Computed values

PBE+D3(BJ) predicts that copper gallium bromide (CuGaBr4) (space group C2/m) has a length of lattice vector a of 12.48 Å, a lattice parameter b of 3.759 Å, a unit cell dimension c of 6.477 Å, a ρ of 5.046 g/cc, a mean NN distance of 2.561 Å and a ∠(a, c) of the conventional cell of 101.3 deg.
PBE+D3(BJ) gives BiSbTe2 (space group P3m1) ((0001) in-plane biaxial strain of -1.2%) a length of lattice vector a of 4.308 Å, a unit cell dimension c of 23.89 Å, a ρ of 7.602 g/cc, a mean NN distance of 3.049 Å, a smallest first-neighbour distance of tellurium of 3.002 Å and a longest Te bond length in the first coordination shell of 3.387 Å.
r2SCAN predicts that HgZnS2 (space group P63mc) (+2.25% uniaxial strain along [1-100]) has a length of lattice vector a of 4.032 Å, a unit cell dimension c of 26.36 Å, a ρ of 6.005 g/cc, a mean NN distance of 2.391 Å, a smallest first-neighbour distance of sulfur of 2.315 Å and a longest S bond length in the first coordination shell of 2.548 Å.
PBE gives a sheet of AlN a length of lattice vector a of 3.135 Å, a mean NN distance of 1.810 Å, a thickness d from the bottommost to the topmost atom of 0.000 Å, a smallest first-neighbour distance of aluminum of 1.810 Å and a longest Al bond length in the first coordination shell of 1.810 Å.
PBE gives SrPbTi2O6 (space group P4/mmm) (+1.2% biaxial strain in the (001) plane) a length of lattice vector a of 3.998 Å, a unit cell dimension c of 7.841 Å, a ρ of 6.447 g/cc, a mean NN distance of 2.141 Å, a smallest first-neighbour distance of titanium of 1.948 Å and a longest Ti bond length in the first coordination shell of 1.999 Å.
PBE predicts that CeVO4 (space group I41/amd) has a length of lattice vector a of 7.371 Å, a unit cell dimension c of 6.476 Å, a ρ of 4.815 g/cc and a mean NN distance of 1.849 Å. Measurements on it find a = 7.383, c = 6.485 Å (zircon, powder, XRD) and a density of 4730 kg/m³ (295 K).
PBEsol gives anatase titanium dioxide (under 3 GPa pressure) a length of lattice vector a of 3.765 Å, a unit cell dimension c of 9.450 Å, a ρ of 3.960 g/cc, a mean NN distance of 1.922 Å, a smallest first-neighbour distance of oxygen of 1.922 Å and a longest O bond length in the first coordination shell of 1.975 Å. When TiO2 (anatase, I41/amd) at ambient pressure is measured, a = 3.776, c = 9.486 Å and the density is 3.84 g/cm³ (theoretical density).
PBEsol predicts that palladium nickel platinum germanide (Pd2NiPtGe4) (space group Pm) ((100) in-plane biaxial strain of -1.5%) has a length of lattice vector a of 5.710 Å, a lattice parameter b of 3.525 Å, a unit cell dimension c of 5.988 Å, a ρ of 10.43 g/cc, a mean NN distance of 2.433 Å and a smallest first-neighbour distance of nickel of 2.398 Å.
PBEsol gives the V-W compound V2W3 (space group C2/m) (ε_[001] = +3.6%, uniaxial) a length of lattice vector a of 12.45 Å, a lattice parameter b of 4.290 Å, a unit cell dimension c of 2.797 Å, a ρ of 14.68 g/cc, a mean NN distance of 2.592 Å and a smallest first-neighbour distance of vanadium of 2.579 Å.
PBEsol gives a sheet of InSe (+2% uniaxial strain along a shortest lattice vector) a length of lattice vector a of 4.083 Å, a lattice parameter b of 11.02 Å, a mean NN distance of 2.654 Å, a thickness d from the bottommost to the topmost atom of 3.338 Å, a smallest first-neighbour distance of indium of 2.654 Å and a longest In bond length in the first coordination shell of 2.757 Å.
PBE predicts that α-bismuth ferrite ((0001) in-plane biaxial strain of -4.5%) (remark: not the ground state) has a length of lattice vector a of 5.319 Å, a unit cell dimension c of 14.30 Å, a ρ of 8.893 g/cc, a mean NN distance of 2.025 Å, a smallest first-neighbour distance of bismuth of 2.367 Å and a longest Bi bond length in the first coordination shell of 2.434 Å. As measured, unstrained BiFeO3 (R3c) has a density of 8.31 g/cm³ (polycrystal, pycnometer). As measured, unstrained BiFeO3 (rhombohedrally distorted perovskite, R3c) has a = 5.579, c = 13.869 Å (hexagonal setting, X-ray diffraction).
PBE gives scandium indium nitride (Sc3InN4) (space group R-3m) (ε_[1-100] = +1.2%, uniaxial) a length of lattice vector a of 3.261 Å, a unit cell dimension c of 31.33 Å, a ρ of 5.317 g/cc, a mean NN distance of 2.265 Å, a smallest first-neighbour distance of nitrogen of 2.246 Å and a longest N bond length in the first coordination shell of 2.351 Å.
PBE predicts that titanium molybdenum nitride (TiMo3N2) (space group Imm2) has a length of lattice vector a of 4.245 Å, a lattice parameter b of 4.263 Å, a unit cell dimension c of 7.978 Å, a ρ of 8.367 g/cc, a mean NN distance of 2.089 Å and a smallest first-neighbour distance of molybdenum of 2.093 Å.
r2SCAN gives defect chalcopyrite cadmium gallium selenide ((001) in-plane biaxial strain of -3%) a length of lattice vector a of 5.638 Å, a unit cell dimension c of 11.18 Å, a ρ of 5.306 g/cc, a mean NN distance of 2.447 Å, a smallest first-neighbour distance of cadmium of 2.633 Å and a longest Cd bond length in the first coordination shell of 2.633 Å. Experimentally, unstrained CdGa2Se4 (I-4) has a = 5.743, c = 10.756 Å (structure refinement). Experimentally, unstrained CdGa2Se4 (defect chalcopyrite, I-4) has a density of 5.32 g/cm³.
PBE+U gives potassium thallium manganese oxide (KTlMnO2) (space group Ama2) a length of lattice vector a of 6.976 Å, a lattice parameter b of 11.31 Å and a unit cell dimension c of 10.02 Å.
PBEsol predicts that Cd2HgZnTe4 (space group Cm) has a length of lattice vector a of 28.96 Å, a lattice parameter b of 4.291 Å, a unit cell dimension c of 7.881 Å, a ρ of 6.791 g/cc, a mean NN distance of 2.713 Å and a ∠(a, c) of the conventional cell of 90.05 deg.
PBE gives SnGe2N4 (space group Imma) a length of lattice vector a of 6.071 Å, a lattice parameter b of 6.116 Å, a unit cell dimension c of 8.591 Å, a ρ of 6.664 g/cc and a mean NN distance of 1.982 Å.
LDA predicts that the Fe-Co-Pd compound FeCo5Pd2 (space group P3m1) has a length of lattice vector a of 2.537 Å, a unit cell dimension c of 16.26 Å, a ρ of 10.32 g/cc and a mean NN distance of 2.435 Å.
r2SCAN gives Ta2W2Ge3Si5 (space group Pm) (+3.6% uniaxial strain along [001]) a length of lattice vector a of 4.637 Å, a lattice parameter b of 4.628 Å, a unit cell dimension c of 8.350 Å, a ρ of 10.08 g/cc, a mean NN distance of 2.662 Å and a smallest first-neighbour distance of germanium of 2.674 Å.
PBE+D3(BJ) gives cubic cadmium sulfide (space group F-43m) a length of lattice vector a of 5.843 Å, a ρ of 4.811 g/cc, a mean NN distance of 2.530 Å and a d_min(Cd–any atom) of 2.530 Å. Measurements on it find a = 5.82 Å (zincblende, synthetic) and a density of 4.82 g/cm³ (cubic).
PBEsol gives La2V2O9 (space group C2/m) (at 10 GPa) a length of lattice vector a of 14.50 Å, a lattice parameter b of 3.667 Å, a unit cell dimension c of 6.132 Å, a ρ of 5.489 g/cc, a mean NN distance of 1.892 Å and a smallest first-neighbour distance of lanthanum of 2.246 Å.
r2SCAN gives 51R-SiC (space group R3m) a length of lattice vector a of 3.078 Å, a unit cell dimension c of 128.4 Å, a ρ of 3.222 g/cc, a mean NN distance of 1.885 Å, a smallest first-neighbour distance of carbon of 1.884 Å and a longest C bond length in the first coordination shell of 1.894 Å. In experiments on it, a = 3.073, c = 128.18 Å (51R) and the density is 3.218 g/cm³ (51R, 300 K).
PBE predicts that ZrSi3O8 (space group R3m) (under 1.5 GPa pressure) has a length of lattice vector a of 5.440 Å, a unit cell dimension c of 28.03 Å, a ρ of 2.104 g/cc, a mean NN distance of 1.642 Å, a smallest first-neighbour distance of silicon of 1.602 Å and a longest Si bond length in the first coordination shell of 1.648 Å.
PBE gives indium gallium arsenide (In5GaAs6) (space group Cm) a length of lattice vector a of 7.485 Å, a lattice parameter b of 12.97 Å, a unit cell dimension c of 7.488 Å, a ρ of 5.298 g/cc, a mean NN distance of 2.599 Å and a ∠(a, c) of the conventional cell of 109.4 deg.
PBEsol predicts that Ni8GeSi7 (space group Pm) (-1% biaxial strain in the (100) plane) has a length of lattice vector a of 5.622 Å, a lattice parameter b of 3.296 Å, a unit cell dimension c of 10.24 Å, a ρ of 6.464 g/cc, a mean NN distance of 2.266 Å and a smallest first-neighbour distance of germanium of 2.315 Å.
PBEsol gives a sheet of WReO6 a length of lattice vector a of 3.723 Å, a lattice parameter b of 3.751 Å, a thickness d from the bottommost to the topmost atom of 6.242 Å and a longest O bond length in the first coordination shell of 1.960 Å.
PBE predicts that indium gallium aluminum oxide (InGa2AlO6) (space group R3) has a length of lattice vector a of 5.118 Å, a unit cell dimension c of 13.75 Å, a ρ of 6.024 g/cc, a mean NN distance of 1.949 Å, a smallest first-neighbour distance of oxygen of 1.891 Å and a longest O bond length in the first coordination shell of 2.139 Å.
PBEsol predicts that IrAgCd4Al2 (space group R3m) (at 10 GPa) has a length of lattice vector a of 4.299 Å, a unit cell dimension c of 26.02 Å, a ρ of 9.613 g/cc, a mean NN distance of 2.621 Å, a smallest first-neighbour distance of silver of 2.767 Å and a longest Ag bond length in the first coordination shell of 2.869 Å.
PBE+U predicts that thallium manganese bismuth oxide (Tl2Mn3BiO8) (space group R-3m) has a length of lattice vector a of 6.520 Å and a unit cell dimension c of 16.43 Å.
PBE predicts that CdZnSSe (space group Pmm2) (ε_[001] = +1.6%, uniaxial) has a length of lattice vector a of 4.050 Å, a lattice parameter b of 4.097 Å, a unit cell dimension c of 5.979 Å, a ρ of 4.834 g/cc, a mean NN distance of 2.465 Å and a smallest first-neighbour distance of selenium of 2.489 Å.
PBE+D3(BJ) predicts that WMo3S7Se (space group P3m1) has a length of lattice vector a of 3.165 Å, a unit cell dimension c of 24.33 Å, a ρ of 6.099 g/cc and a mean NN distance of 2.412 Å.
PBEsol predicts that GeSn3Si2N8 (space group C2) ((001) in-plane biaxial strain of -0.75%) has a length of lattice vector a of 9.687 Å, a lattice parameter b of 7.085 Å, a unit cell dimension c of 6.786 Å, a ρ of 5.822 g/cc, a mean NN distance of 1.812 Å and a smallest first-neighbour distance of tin of 2.011 Å.